Simulation summary

r2SCAN-L gives ZrB (Cmcm, no. 63) a volume per atom of 13.5 A^3/atom.

MACE-MPA-0 (machine-learned potential) gives Ag₃As₁₁ (Cm, no. 8) ((001) in-plane biaxial strain of -2%) a volume per atom of 25.2 A^3/atom.

r2SCAN+SOC gives Hf₂Ti₂N₃ (Imm2, no. 44) a volume per atom of 12.1 A^3/atom.

DFT (r2SCAN) predicts that TiNbMoAl (P4mm, no. 99) has a volume per atom of 16.4 A^3/atom.

PET-OMat-S (machine-learned potential) predicts that LaCuC₂ (Cmcm, no. 63) has a volume per atom of 14.0 A^3/atom.

DFT (PBEsol) gives Ti₃C₂Ge (P6₃/mmc, no. 194) ((0001) in-plane biaxial strain of -1.6%) a volume per atom of 11.7 A^3/atom.

DFT (PBEsol) predicts that Cs₃TaS₂Se₂ (Fmm2, no. 42) ((001) in-plane biaxial strain of +1%) has a volume per atom of 38.1 A^3/atom.

optPBE-vdW gives CoMoN₂ (P6₃/mmc, no. 194) a volume per atom of 9.7 A^3/atom.

MACE-MPA-0 (machine-learned potential) gives BeCdSSe (P3m1) a volume per atom of 21.5 A^3/atom.

hybrid DFT (HSE06) predicts that KNaLiAsS4 (I-4) has a volume per atom of 24.2 A^3/atom.

PET-OMat-S+D3(BJ) (machine-learned potential) gives Cs2AgAuTe2 (P-6m2) (-1% uniaxial strain along [0001]) a volume per atom of 36.2 A^3/atom.

DFT (r2SCAN) gives YTi₂AlC (P4/mmm, no. 123) a volume per atom of 17.2 A^3/atom.

SevenNet-0 (machine-learned potential) predicts that ordered Mg₀.₅Cd₀.₅Se (R3m, no. 160) has a volume per atom of 28.4 A^3/atom.

MACE-MPA-0 (machine-learned potential) gives Ta₄GaC₂As (P6̄m2, no. 187) a volume per atom of 14.3 A^3/atom.

Measurements on unstrained Sr3V2O8 (R-3m) find a volume of 14.10 Å³/atom (diffraction). DFT (PBEsol) predicts that Sr₃V₂O₈ (R3̄m, no. 166) ((101̄0) in-plane biaxial strain of -1.5%) has a volume per atom of 13.6 A^3/atom.

r2SCAN+rVV10+SOC gives SrPbBr4 (C2/m) a volume per atom of 35.8 A^3/atom.